First-principles data

Within r2SCAN, orthorhombic HfO4Sn (space group No. 65) is found to have a volume of 12.3 Å³/atom.
When ZnS (P63mc) is measured, the volume is 19.76 Å³/atom (10-layer polytype, diffraction). Within PBEsol, 10H-zinc monosulfide is found to have a volume of 19.2 Å³/atom.
rhombohedral Al3Ga4P7 (space group No. 160) was studied in GFN1-xTB (tight binding), where its volume equals 22.0 Å³/atom.
In the lab, CdTe (F-43m) shows a volume of 34.01 Å³/atom (diffraction). rock-salt CdTe (space group Fm-3m) was studied in PBEsol, where its volume equals 26.9 Å³/atom.
Within PET-MAD-S 1.6 (machine-learned potential), tetragonal Ba2InO6Sb (space group No. 123) is found to have a volume of 14.5 Å³/atom.
As measured, InP (F-43m) has a volume of 25.03 Å³/atom (diffraction). hexagonal indium monophosphide (InP) (space group No. 187) was studied in PBE+D3(BJ), where its volume equals 21.3 Å³/atom.
trigonal CdPb2S2Se (space group No. 156) was studied in PET-MAD-S 1.6 (machine-learned potential), where its volume equals 25.3 Å³/atom.
Within PBEsol, monoclinic ordered Hf0.75Zr0.25N (space group No. 15) is found to have a volume of 11.4 Å³/atom.